Simulation summary

| compound | symmetry | method | mean atomic volume [Å³/atom] | measured |
|---|---|---|---|---|
| VAl | Cmmm | r2SCAN | 14.5 | - |
| Mg3Ga2S6 | R3 | r2SCAN | 23.1 | - |
| Li3Pt2P | I41/amd | r2SCAN | 12.7 | - |
| AuIrS2 | P63/mmc | r2SCAN | 19.2 | - |
| MgRh2Ga | Fm-3m | r2SCAN | 13.9 | - |
| Ce4MnBr5 | C2/m | r²SCAN+rVV10 | 32.6 | - |
| Mg2Cu3Ge | R-3m | r2SCAN | 14.5 | - |
| Y5ZrIn6 | C2/m | r2SCAN | 25.6 | - |
| C24H20N4O4 | P-1 | r²SCAN+rVV10 | 9.2 | - |
| CuSeO4·H2O | P-1 | r²SCAN+U | 10.7 | volume = 10.67 Å³/atom (diffraction) |
| CH2N4O | P41212 | r²SCAN+rVV10 | 9.9 | volume = 10.51 Å³/atom (296 K, diffraction) |
| BaAgTeF | P4/nmm | r²SCAN+rVV10 | 24.5 | - |